| Compound | Symmetry | System | measured | Functional | Atomic volume [Å³/atom] |
|---|---|---|---|---|---|
| Al1 La2 N1 O3 | Cmcm | - | - | r2SCAN | 13 |
| Ho3 N4 W1 | Pm-3m | - | - | r2SCAN | 13 |
| F5 Fr2 Mn1 | Cmc21 | - | - | r²SCAN+U+rVV10 | 22 |
| Cl1 Ir1 Te1 | P-3m1 | - | - | r²SCAN+D4 | 24 |
| CsCuCd2Se3 | Ama2 | - | - | HSE06 | 29 |
| PbSe (lead selenide) | I4/m | - | PbSe (Fm-3m): volume 28.45 Å³/atom (120 K, diffraction) | PBE | 39 |
| Eu1 Mg1 O8 S2 | P-3 | - | - | r2SCAN | 13 |
| Eu1 P2 Rh2 | I4/mmm | - | - | r2SCAN | 18 |
| TlCl (thallium chloride) | Fm-3m | - | TlCl (Pm-3m): volume 29.68 Å³/atom (diffraction) | r²SCANh | 33 |
| BaO (barium oxide) | Cmcm | - | - | PBE | 25 |
| Li2 Na1 O4 V1 | I-42m | - | - | r²SCAN+D3 | 11 |
| Cu1 O3 Pb1 | Cc | - | - | r2SCAN | 12 |
| Cu3 Gd1 O6 | C2/m | - | - | r2SCAN | 13 |
| CsScI3 | P63/mmc | - | - | r²SCAN+rVV10 | 40 |
| Al1 Ge1 O6 Sb1 | P312 | - | - | r2SCAN | 10 |
| K2MnP | P4/nmm | - | - | r2SCAN | 38 |
| Ac2CuGa | Fm-3m | - | - | PBEsol | 27 |
| Fe2 H4 Mg3 O8 | P-3m1 | - | - | HSE06+D3 | 9 |
| Cl6 Cs2 In1 Lu1 | R-3 | - | - | r²SCAN+rVV10 | 33 |
| NiFe2O4 (nickel ferrite) | P4122 | - | - | r²SCAN+U | 10 |
| Ag1 Au4 Rb4 Zn1 | C2/m | - | - | r2SCAN | 33 |
| Ge1 Hg2 Te4 | I-42m | - | - | r²SCAN+rVV10 | 34 |
| H2Si2O3 (hydrogen silsesquioxane) | I213 | - | H2Si2O3 (R-3): volume 12.80 Å³/atom (29 K, diffraction) | r2SCAN | 22 |
| Ir1 Si1 Sr1 | P213 | - | - | r2SCAN | 23 |
| Cl2 Li1 Y1 | P63/mmc | no spin | - | r2SCAN | 20 |
| F5 Li3 Ni1 | Cm | - | - | r²SCAN+U | 9 |
| Gd1 Ni1 Si3 | Cmmm | - | - | PBE | 17 |
| La3Ni2O6 | I4/mmm | - | volume 13.83 Å³/atom (298 K, diffraction) | r2SCAN | 14 |
| As1 Fe2 Se3 | C2/m | - | - | r2SCAN | 16 |
| Cl2 H2 P1 | P1 | - | - | r²SCAN+D4 | 19 |
| TlVWO6 | Ima2 | - | - | r2SCAN | 15 |
| Cl1 Rh1 Te1 | R3m | - | - | r²SCAN+rVV10 | 23 |